| compound | space group | system | expt. | functional | result |
|---|---|---|---|---|---|
| PrSbTe | Pnma | - | - | PBE | ρ_calc 7.00 g/cm3; E_hull (compound itself excluded from the hull) -88 meV per atom; DOS at the Fermi level 0.17 per eV per atom |
| ZnMoCl4 | C2/m | - | - | r²SCAN+U+rVV10 | ρ_calc 3.37 g/cm3; E_hull (compound itself excluded from the hull) 96 meV per atom |
| KRuO₃ | R3̄ | - | - | r²SCAN | ρ_calc 4.29 g/cm3; atomisation energy per atom 4.53 eV/atom |
| zinc-blende MgS | - | - | MgS (Fm-3m): density 2.66 g/cm³ (calculated from X-ray cell), cohesive energy 4.04 eV per atom (with the zero-point energy taken out) | PBE | ρ_calc 2.03 g/cm3; E_hull (compound itself excluded from the hull) 14 meV per atom; atomisation energy per atom 3.71 eV/atom |
| VCrB₄ | P6/mmm | spin polarization neglected | - | r²SCAN | ρ_calc 5.35 g/cm3; atomisation energy per atom 5.99 eV/atom; DOS at the Fermi level 0.464 per eV per atom |
| ThZnAs₂ | P3m1 | - | - | r²SCAN | ρ_calc 7.14 g/cm3; E_hull (compound itself excluded from the hull) 138 meV per atom; atomisation energy per atom 4.15 eV/atom |
| CsAgAt₂ | Cmcm | - | - | r²SCAN+rVV10 | ρ_calc 6.42 g/cm3 |
| V₄W₃Re₅ | P4/mmm | - | - | r²SCAN | ρ_calc 16.16 g/cm3; E_hull (compound itself excluded from the hull) 18 meV per atom; atomisation energy per atom 6.97 eV/atom; DOS at the Fermi level 0.41 per eV per atom |
| NaBiO₂ | C2/c | - | - | PBE | ρ_calc 6.79 g/cm3; E_hull (compound itself excluded from the hull) -17 meV per atom; atomisation energy per atom 3.82 eV/atom |
| Y4AsP3 | R-3m | - | - | r²SCANh | ρ_calc 4.66 g/cm3 |
| AgNi(SeO₃)₂ | P2₁/c | - | - | r²SCAN | ρ_calc 5.69 g/cm3; E_hull (compound itself excluded from the hull) 15 meV per atom; atomisation energy per atom 3.74 eV/atom |
| Na₃Cr₄O₁₂ | R3 | - | - | r²SCAN | ρ_calc 2.69 g/cm3; E_hull (compound itself excluded from the hull) 32 meV per atom; atomisation energy per atom 4.70 eV/atom |
| Co₂Al₂Si | P3̄m1 | - | - | r²SCAN | ρ_calc 5.24 g/cm3; E_hull (compound itself excluded from the hull) 25 meV per atom; atomisation energy per atom 4.71 eV/atom; DOS at the Fermi level 0.59 per eV per atom |
| RbBaVS4 | P21/m | - | - | PBE | ρ_calc 3.08 g/cm3; atomisation energy per atom 4.31 eV/atom |
| Li₂BaGe₂ | I4/mmm | - | - | r²SCAN | ρ_calc 4.24 g/cm3; atomisation energy per atom 3.09 eV/atom; DOS at the Fermi level 0.51 per eV per atom |
| GeAs₂Te₄ | R3̄m | - | density 6.26 g/cm³ (trigonal, X-ray density) | r²SCAN | ρ_calc 6.07 g/cm3; E_hull (compound itself excluded from the hull) 47 meV per atom; atomisation energy per atom 2.65 eV/atom |
| Li₃GaAl₂O₆ | C2/m | - | - | r²SCAN | ρ_calc 4.02 g/cm3; E_hull (compound itself excluded from the hull) 20 meV per atom; atomisation energy per atom 5.35 eV/atom |
| CoMoTeO₆ | P2₁2₁2 | - | - | r²SCAN+U+rVV10 | ρ_calc 5.44 g/cm3; E_hull (compound itself excluded from the hull) 12 meV per atom |
| BaZrSe₃ | Cmcm | - | - | r²SCAN+rVV10 | ρ_calc 5.64 g/cm3; E_hull (compound itself excluded from the hull) 32 meV per atom; atomisation energy per atom 5.18 eV/atom |
| low-temperature LaIr₂Si₂ | - | - | - | r²SCAN | ρ_calc 10.62 g/cm3; E_hull (compound itself excluded from the hull) 175 meV per atom; atomisation energy per atom 6.45 eV/atom; DOS at the Fermi level 0.58 per eV per atom |
| RbNb(BO₃)₂ | R3̄m | - | - | r²SCAN | ρ_calc 3.74 g/cm3; atomisation energy per atom 6.35 eV/atom |
| CuMg3NiO5 | Cm | - | - | r²SCAN+U | ρ_calc 4.91 g/cm3; E_hull (compound itself excluded from the hull) 62 meV per atom |
| orpiment (As₂S₃) | P2₁/c | - | density 3.49 g/cm³ (auripigment (orpiment)) | r²SCAN+D4 | ρ_calc 3.41 g/cm3; E_hull (compound itself excluded from the hull) -26 meV per atom |
| Nb3Mn2FeB3 | Cmcm | - | - | r²SCAN | ρ_calc 7.25 g/cm3; E_hull (compound itself excluded from the hull) 28 meV per atom; atomisation energy per atom 5.98 eV/atom; DOS at the Fermi level 0.33 per eV per atom |
| Cs₂PbF₆ | P6₃mc | - | - | r²SCAN+rVV10 | ρ_calc 5.46 g/cm3; E_hull (compound itself excluded from the hull) 18 meV per atom; atomisation energy per atom 3.80 eV/atom |
| LuGa₂ | Imma | - | - | r²SCAN | ρ_calc 9.15 g/cm3; E_hull (compound itself excluded from the hull) 8 meV per atom; atomisation energy per atom 3.96 eV/atom; DOS at the Fermi level 0.42 per eV per atom |
| ScZr₂OsCu₂ | P3̄m1 | - | - | r²SCAN | ρ_calc 8.76 g/cm3; E_hull (compound itself excluded from the hull) 6 meV per atom; atomisation energy per atom 5.57 eV/atom; DOS at the Fermi level 0.66 per eV per atom |
| SrNbO₃ | Fd3̄m | - | - | r²SCAN | ρ_calc 5.12 g/cm3; E_hull (compound itself excluded from the hull) 221 meV per atom; atomisation energy per atom 6.22 eV/atom; DOS at the Fermi level 0.57 per eV per atom |
| TiTaCu | P4/nmm | - | - | r²SCAN | ρ_calc 10.46 g/cm3; E_hull (compound itself excluded from the hull) 33 meV per atom; atomisation energy per atom 5.57 eV/atom; DOS at the Fermi level 0.89 per eV per atom |
| MnO | Pm | - | MnO (Fm-3m): density 5.39 g/cm³ (single crystal, 298 K) | r²SCAN+U | ρ_calc 4.56 g/cm3; E_hull (compound itself excluded from the hull) 85 meV per atom |
| IrTe₆Br₃ | R3̄c | - | - | PBE | ρ_calc 5.65 g/cm3; E_hull (compound itself excluded from the hull) -41 meV per atom; atomisation energy per atom 2.89 eV/atom |
| ZrMn₆Ga₆ | Amm2 | - | - | r²SCAN | ρ_calc 7.02 g/cm3; E_hull (compound itself excluded from the hull) 64 meV per atom; atomisation energy per atom 3.48 eV/atom; DOS at the Fermi level 0.60 per eV per atom |